Calculated properties

Crystal	Space group	System	experiment	Functional	Theoretical smallest direct gap [eV]
La2SSe2	P-6m2	-1.5% biaxial strain in the (10-10) plane	-	GW (G0W0 from PBE)	2.467
NaCl-type sodium iodide	-	at 3 gigapascals	NaI (Fm-3m) at ambient pressure: optical gap = 5.6 eV (lowest absorption peak)	HSE06	5.120